Simulation summary

Task: estimate the PBE0 result for double perovskite Sr2AlNbO6 ((001) biaxial strain, ε = +2%).
Answer: calculated direct band gap 5.098 eV

Task: estimate the PBEsol result for Ba2ZrS2Se2 (I4/mmm).
Answer: wavenumber of the lowest-lying optical phonon at the Brillouin zone centre (negative if imaginary) 51.75 cm⁻¹, mean phonon thermal conductivity κph at a temperature of 300 K 1.926 W/m-K, lattice thermal conductivity κ⊥ (normal to c) at 300 K 2.301 W/m-K, κL,c(300 K) 1.177 W/m-K and Tr(κL)/3 at 300 K with zero isotopic mass variance 1.944 W/m-K

Task: estimate the HISS result for SiC (P3m1, trigonal) (uniaxial [11-20] strain of -3%).
Answer: atomic volume 10 A^3/atom
Measurements on unstrained SiC (R3m) find a volume of 10.35 Å³/atom (diffraction).

Q: What does HSE06 give for CaMgIn2 (Fm-3m)?
A: The E_f is -0.3 eV per atom.

Q: What does LDA give for MnFe7 (Fm-3m, cubic) (at the lattice parameters of MnNi7)?
A: The average DOS within approximately ±0.2 eV of the Fermi level is 1.779 states/eV per atom and the largest local spin magnetic moment μ_spin is 0.000 Bohr magnetons.

Q: What does rev-vdW-DF2 give for Mg2LaAg (F-43m, cubic)?
A: The average DOS within approximately ±0.2 eV of the Fermi level is 0.532 states/eV per atom and the Fermi-surface average of vF is 3.827 10⁵ m/s.

Task: estimate the PBEsol result for Co2AlSi (Fm-3m, cubic) ((110) biaxial strain, ε = +0.8%).
Answer: magnetic moment per atom 0.3 μB per atom

Task: estimate the r2SCAN result for Ga3Al2Bi3Sb2 (C2, monoclinic) ((001) biaxial strain, ε = +0.8%).
Answer: a 14.13 Å, cell length b 6.326 Å, cell length c 9.948 Å, density ρ 6.040 g/cm^3, mean nearest-neighbour (NN) spacing 2.701 Å and distance from gallium to the closest atom in its first coordination shell 2.675 Å

Q: What does r2SCAN give for Rb2NaRhBr6 (P-3m1, trigonal)?
A: The directionally averaged hole effective mass (harmonic mean) is 3.348 m_e.

Task: estimate the PBEsol result for Y3Rh2Ag (P4/mmm, tetragonal) ((001) biaxial strain, ε = -0.75%) (remark: doubtful).
Answer: average DOS within approximately ±0.2 eV of the Fermi level 0.730 states/eV per atom

Q: What does MACE-MPA-0 (machine-learned potential) give for Ni4AgSb (C2/m, monoclinic)?
A: The Hill-averaged shear modulus GH is 46.19 GPa, the VRH-averaged elastic modulus E is 125.3 GPa, the Poisson's ratio (Voigt–Reuss–Hill average) is 0.356, the longitudinal acoustic velocity (polycrystalline average) is 4.646 km/s, the transverse wave speed cT in a polycrystalline solid is 2.195 km/s and the Debye characteristic temperature from elastic data is 309.6 K.

Task: estimate the r2SCAN result for Mg3NCl2I (Pm, monoclinic).
Answer: wavenumber of the lowest-lying optical phonon at the Brillouin zone centre (negative if imaginary) 63.02 cm⁻¹